Relaxed structures from a DFT study of Re on Cu's site in Cu2O (Pn-3m)

They can include metastable forms and reference structures, such as a clean host or a free molecule. Learned potentials proposed many of the starting structures, and made any amorphous part.

A periodic cell (Cu35O18Re, charge -1, net moment 1 μB), relaxed in HSE06:
54
Lattice="0 -4.2466 -8.4931 -8.4931 0 4.2466 -4.2466 8.4931 0" pbc="T T T"
O -3.169 1.114 -7.433
Cu -4.233 -2.086 -6.396
Cu -2.168 0.024 -6.368
Cu -4.193 2.265 -6.381
Cu -6.279 4.27 -6.394
O -5.238 -0.962 -5.351
O -9.483 3.163 -5.391
O -1.152 -1.034 -5.268
O -5.324 3.178 -5.219
Cu -6.507 -2.189 -4.671
Cu -8.575 -0.041 -4.367
Cu -8.478 4.235 -4.3
Cu -2.189 -2.097 -4.204
Cu -4.222 0.064 -4.23
Cu -6.394 2.066 -4.243
Cu -2.1 2.079 -4.203
Cu -10.644 2.265 -4.244
Cu -4.298 4.318 -4.22
Re -8.245 -4.004 -4.069
O -7.467 0.936 -3.271
O -7.483 5.299 -3.176
O -3.179 1.081 -3.108
O -7.16 -2.943 -2.927
Cu -8.787 -2.178 -2.237
Cu -6.373 -0.029 -2.168
Cu -8.48 2.008 -2.178
Cu -4.25 -2.111 -2.111
Cu -4.231 2.182 -2.091
Cu -6.388 4.282 -2.122
Cu -2.058 0.114 -2.019
Cu -10.544 4.174 -2.047
Cu -4.208 6.558 -2.038
O -5.289 -1.022 -1.078
O -5.296 3.265 -1.067
O -9.486 3.048 -1.048
O -5.225 7.608 -0.899
Cu -6.353 2.155 -0.052
Cu -8.509 0.014 -0.038
Cu -4.252 0.032 0.012
Cu -2.044 2.1 -0.016
Cu -8.462 4.179 -0.021
Cu -4.211 4.299 -0.002
Cu -10.636 6.463 -0.011
Cu -6.287 6.441 0.055
O -7.413 1.073 0.963
O -7.398 5.302 0.973
O -11.78 5.48 1.031
O -3.187 1.069 1.071
Cu -10.711 4.376 2.033
Cu -8.442 6.36 2.045
Cu -8.491 2.09 2.137
Cu -6.325 4.29 2.064
Cu -6.389 0.045 2.152
O -9.679 3.253 3.018

A periodic cell (Cu35O18Re, charge -1, net moment 3 μB), relaxed in HSE06 with forces of up to 0.12 eV/Å left:
54
Lattice="0 -4.2466 -8.4931 -8.4931 0 4.2466 -4.2466 8.4931 0" pbc="T T T"
O -3.183 1.146 -7.429
Cu -4.259 -2.082 -6.372
Cu -2.189 0.034 -6.382
Cu -4.243 2.242 -6.377
Cu -6.3 4.279 -6.358
O -5.305 -0.978 -5.355
O -9.491 3.21 -5.383
O -1.183 -1.043 -5.297
O -5.321 3.197 -5.202
Cu -6.485 -2.171 -4.518
Cu -8.557 -0.028 -4.353
Cu -4.271 0.054 -4.252
Cu -10.675 2.292 -4.266
Cu -8.472 4.249 -4.279
Cu -2.2 -2.112 -4.216
Cu -6.404 2.097 -4.23
Cu -2.124 2.09 -4.222
Cu -4.254 4.298 -4.205
Re -8.358 -4.1 -4.135
O -7.479 0.975 -3.26
O -3.224 1.089 -3.151
O -7.47 5.296 -3.151
O -7.209 -2.99 -2.931
Cu -6.379 0.005 -2.162
Cu -8.496 2.035 -2.169
Cu -8.543 -2.064 -2.067
Cu -4.239 -2.088 -2.11
Cu -2.127 0.07 -2.094
Cu -4.241 2.183 -2.099
Cu -6.364 4.279 -2.108
Cu -4.205 6.463 -2.133
Cu -10.509 4.228 -2.033
O -5.262 -0.97 -1.086
O -5.296 7.487 -1.075
O -9.496 3.071 -1.039
O -5.275 3.261 -1.047
Cu -8.536 0.007 -0.064
Cu -6.346 2.149 -0.056
Cu -4.236 0.069 0.029
Cu -1.926 2.021 0.043
Cu -8.467 4.197 -0.016
Cu -4.207 4.316 0.006
Cu -6.337 6.431 0.008
Cu -10.582 6.467 -0.034
O -7.423 1.058 0.932
O -7.424 5.327 0.988
O -11.669 5.423 1.011
O -3.185 1.091 1.117
Cu -10.64 4.325 2.05
Cu -6.385 0.063 2.127
Cu -8.466 2.077 2.118
Cu -6.367 4.293 2.066
Cu -8.463 6.395 2.051
O -9.618 3.211 3.05

A periodic cell (Cu35O18Re, charge +1, net moment 3 μB), relaxed in HSE06:
54
Lattice="0 -4.2466 -8.4931 -8.4931 0 4.2466 -4.2466 8.4931 0" pbc="T T T"
O -3.228 1.097 -7.475
Cu -4.272 -2.161 -6.439
Cu -2.184 0.022 -6.423
Cu -4.262 2.196 -6.423
Cu -6.299 4.256 -6.442
O -5.386 -1.125 -5.41
O -1.123 -1.053 -5.386
O -9.532 3.23 -5.266
O -5.289 3.23 -5.279
Cu -4.351 -0.026 -4.36
Cu -6.41 -2.197 -4.313
Cu -2.125 -2.108 -4.277
Cu -8.49 -0.015 -4.267
Cu -6.372 2.152 -4.258
Cu -2.133 2.106 -4.247
Cu -10.702 2.238 -4.247
Re -12.726 4.243 -4.223
Cu -4.199 4.249 -4.211
Cu -8.44 4.264 -4.21
O -3.319 1.071 -3.304
O -7.448 1.072 -3.231
O -7.363 5.323 -3.162
O -7.324 -3.223 -3.053
Cu -2.23 0.027 -2.268
Cu -6.4 -0.008 -2.182
Cu -4.305 2.115 -2.166
Cu -4.194 6.366 -2.187
Cu -8.494 -2.129 -2.115
Cu -4.221 -2.119 -2.148
Cu -8.449 2.098 -2.089
Cu -6.326 4.24 -2.103
Cu -10.47 4.196 -2.013
O -5.32 7.496 -1.238
O -5.332 -1.074 -1.135
O -5.313 3.148 -1.037
O -9.432 3.133 -0.941
Cu -8.532 -0.026 -0.067
Cu -4.278 -0.018 -0.061
Cu -2.032 1.997 -0.007
Cu -6.39 2.068 -0.007
Cu -4.264 4.243 -0.015
Cu -10.577 6.347 -0.035
Cu -6.302 6.492 -0.017
Cu -8.405 4.292 0.057
O -7.456 0.985 1.027
O -3.201 1.01 1.02
O -11.587 5.289 1.068
O -7.376 5.445 1.058
Cu -10.554 4.209 2.126
Cu -6.383 4.283 2.074
Cu -8.474 6.439 2.145
Cu -6.416 -0.011 2.181
Cu -8.479 2.031 2.159
O -9.527 3.133 3.192

A periodic cell (Cu35O18Re, charge +1, net moment 5 μB), relaxed in HSE06 with forces of up to 0.14 eV/Å left:
54
Lattice="0 -4.2466 -8.4931 -8.4931 0 4.2466 -4.2466 8.4931 0" pbc="T T T"
O -3.22 1.09 -7.487
Cu -6.292 4.244 -6.453
Cu -4.243 -2.158 -6.439
Cu -2.168 0.026 -6.425
Cu -4.257 2.197 -6.45
O -5.324 -1.101 -5.402
O -1.12 -1.045 -5.37
O -9.544 3.231 -5.277
O -5.272 3.226 -5.317
Cu -2.129 -2.114 -4.275
Cu -8.481 0.004 -4.259
Cu -4.302 -0.009 -4.339
Cu -2.127 2.112 -4.255
Cu -10.677 2.211 -4.255
Cu -6.354 2.157 -4.279
Cu -6.315 -2.117 -4.242
Cu -8.45 4.266 -4.224
Cu -4.196 4.253 -4.235
O -3.278 1.081 -3.276
O -7.424 1.089 -3.233
O -7.381 5.318 -3.17
O -7.307 -3.15 -3.069
Cu -6.387 0.008 -2.171
Cu -2.216 -0.004 -2.247
Cu -4.295 2.119 -2.162
Cu -4.242 6.339 -2.198
Cu -8.464 -2.093 -2.092
Cu -4.235 -2.121 -2.143
Cu -8.448 2.108 -2.11
Cu -6.343 4.234 -2.113
Cu -10.501 4.237 -2.029
O -5.389 7.399 -1.212
O -5.334 -1.065 -1.116
O -9.466 3.137 -0.989
O -5.32 3.146 -1.046
Cu -4.271 -0.018 -0.05
Cu -6.406 6.375 -0.058
Cu -8.532 -0.017 -0.047
Cu -2.053 2.029 -0.016
Cu -6.388 2.078 0.003
Cu -4.26 4.234 -0.026
Cu -8.444 4.255 0.047
Cu -10.587 6.358 -0.018
O -7.46 1.005 1.046
O -3.183 1.012 1.014
O -11.599 5.286 1.072
O -7.426 5.372 1.088
Cu -10.565 4.211 2.135
Cu -6.377 4.259 2.091
Cu -6.429 -0.002 2.183
Cu -8.477 2.039 2.172
Cu -8.494 6.415 2.152
O -9.52 3.147 3.202
Re -8.478 0.002 4.236

A periodic cell (Cu35O18Re, charge +2, net moment 2 μB), relaxed in DD-RSH-CAM:
54
Lattice="0 -4.2466 -8.4931 -8.4931 0 4.2466 -4.2466 8.4931 0" pbc="T T T"
O -3.216 1.096 -7.476
Cu -4.251 2.224 -6.454
Cu -6.214 4.245 -6.537
Cu -4.249 -2.157 -6.414
Cu -6.367 0.007 -6.37
Cu -2.175 0.027 -6.408
O -5.287 -1.079 -5.368
O -1.129 -1.068 -5.373
O -9.532 3.24 -5.273
O -5.277 3.244 -5.313
Cu -6.314 -2.104 -4.251
Cu -2.133 -2.115 -4.266
Cu -4.259 0.011 -4.296
Cu -6.328 2.156 -4.251
Cu -8.455 0.003 -4.238
Cu -10.705 2.252 -4.24
Cu -8.446 4.28 -4.209
Cu -4.181 4.258 -4.205
O -7.421 1.106 -3.207
O -3.235 1.105 -3.231
O -7.37 5.32 -3.158
O -7.327 -3.115 -3.093
Cu -6.377 -0.004 -2.182
Cu -2.199 -0.002 -2.197
Cu -4.228 6.355 -2.157
Cu -8.487 -2.1 -2.097
Cu -4.238 -2.125 -2.131
Cu -8.463 2.129 -2.118
Cu -4.271 2.12 -2.124
Cu -6.351 4.245 -2.069
Cu -10.531 4.255 -2.06
O -5.407 7.35 -1.172
O -5.348 -1.077 -1.102
O -5.312 3.139 -1.032
O -9.495 3.154 -1.017
Cu -8.549 -0.014 -0.047
Cu -4.288 -0.033 -0.042
Cu -2.036 1.997 -0.003
Cu -10.611 2.131 0.001
Cu -6.411 2.096 0.01
Cu -4.28 4.243 0
Cu -8.471 4.25 0.045
Cu -10.589 6.354 0.003
Cu -6.414 6.356 -0.003
Re -4.259 8.489 0.003
O -3.208 1.006 1.029
O -7.463 1.006 1.066
O -11.594 5.311 1.121
O -7.442 5.341 1.117
Cu -8.488 2.02 2.211
Cu -10.553 4.216 2.164
Cu -8.488 6.408 2.169
Cu -6.53 -0.012 2.28
O -9.517 3.148 3.237

A periodic cell (Cu35O18Re, charge +1, net moment 5 μB), relaxed in DD-RSH-CAM:
54
Lattice="0 -4.2466 -8.4931 -8.4931 0 4.2466 -4.2466 8.4931 0" pbc="T T T"
O -3.212 1.089 -7.499
Cu -4.245 2.207 -6.469
Cu -6.273 4.242 -6.478
Cu -4.236 -2.157 -6.436
Cu -2.169 0.028 -6.423
O -5.286 -1.08 -5.393
O -1.124 -1.047 -5.369
O -9.549 3.233 -5.29
O -5.262 3.231 -5.334
Cu -6.306 -2.1 -4.255
Cu -2.135 -2.1 -4.258
Cu -8.464 0.012 -4.265
Cu -4.262 0.001 -4.318
Cu -10.697 2.239 -4.26
Cu -6.328 2.154 -4.284
Cu -8.454 4.272 -4.229
Cu -4.18 4.254 -4.245
O -7.415 1.105 -3.232
O -3.237 1.088 -3.25
O -7.382 5.316 -3.161
O -7.327 -3.116 -3.094
Cu -6.372 0.004 -2.195
Cu -2.196 -0.013 -2.212
Cu -4.243 6.326 -2.177
Cu -8.484 -2.083 -2.106
Cu -4.239 -2.123 -2.14
Cu -8.458 2.121 -2.134
Cu -4.27 2.115 -2.147
Cu -10.529 4.25 -2.069
Cu -6.353 4.237 -2.09
O -5.397 7.357 -1.183
O -5.341 -1.069 -1.119
O -5.316 3.131 -1.054
O -9.491 3.146 -1.031
Cu -8.548 -0.011 -0.039
Cu -4.273 -0.025 -0.049
Cu -2.033 2.002 -0.02
Cu -10.61 2.117 -0.017
Cu -6.402 2.084 0
Cu -8.472 4.24 0.034
Cu -4.269 4.226 -0.023
Cu -10.59 6.346 -0.027
Cu -6.426 6.344 -0.027
O -3.181 1.015 1.016
O -7.467 1.011 1.054
O -11.604 5.293 1.081
O -7.454 5.329 1.108
Cu -10.562 4.215 2.135
Cu -6.371 4.248 2.104
Cu -6.456 0.002 2.2
Cu -8.489 2.034 2.185
Cu -8.498 6.407 2.155
O -9.524 3.151 3.212
Re -8.484 -0.003 4.23

A periodic cell (Cu35O18Re, net moment 4 μB), relaxed in DD-RSH-CAM:
54
Lattice="0 -4.2466 -8.4931 -8.4931 0 4.2466 -4.2466 8.4931 0" pbc="T T T"
Re -0.013 -4.234 -8.487
O -3.201 1.094 -7.45
Cu -4.242 -2.14 -6.407
Cu -6.383 0.013 -6.365
Cu -2.171 0.036 -6.375
Cu -4.262 2.212 -6.415
Cu -6.28 4.245 -6.449
O -5.289 -1.057 -5.367
O -1.14 -1.048 -5.319
O -9.579 3.239 -5.287
O -5.312 3.233 -5.267
Cu -6.335 -2.082 -4.259
Cu -4.272 0.041 -4.296
Cu -2.168 -2.099 -4.222
Cu -8.503 0.017 -4.244
Cu -2.142 2.136 -4.235
Cu -6.376 2.153 -4.244
Cu -10.729 2.261 -4.23
Cu -8.496 4.276 -4.22
Cu -4.221 4.266 -4.215
O -7.448 1.095 -3.198
O -3.247 1.106 -3.2
O -7.338 -3.084 -3.083
O -7.435 5.319 -3.141
Cu -6.389 0.016 -2.159
Cu -2.199 0.01 -2.169
Cu -8.514 -2.081 -2.087
Cu -4.266 -2.108 -2.114
Cu -8.498 2.126 -2.116
Cu -4.278 2.149 -2.111
Cu -10.573 4.262 -2.062
Cu -6.387 4.261 -2.068
Cu -4.253 6.349 -2.149
O -5.426 7.358 -1.155
O -5.343 -1.044 -1.086
O -9.531 3.165 -1.024
O -5.325 3.184 -1.029
Cu -8.55 -0.002 -0.019
Cu -4.275 -0.003 -0.012
Cu -2.034 2.011 -0.004
Cu -6.396 2.121 0.012
Cu -4.262 4.258 0.012
Cu -10.605 6.367 -0.009
Cu -6.428 6.357 0.023
Cu -8.5 4.232 0.065
O -7.458 1.034 1.03
O -3.186 1.033 1.05
O -11.63 5.31 1.086
O -7.476 5.331 1.129
Cu -10.593 4.23 2.143
Cu -6.487 0.024 2.211
Cu -8.503 2.058 2.178
Cu -8.522 6.412 2.171
O -9.558 3.177 3.217
